Simulation summary

hexagonal MgB$_2$ / revPBE / formation energy per atom: -0.1 eV per atom [observed: formation enthalpy = -0.192 eV/atom (298 K)]
L12 FePd$_3$ / PBEsol / net magnetic moment μ: 1.1 Bohr magnetons per atom [observed: saturation moment per atom = 1.147 μB (experimental moment per unit cell)]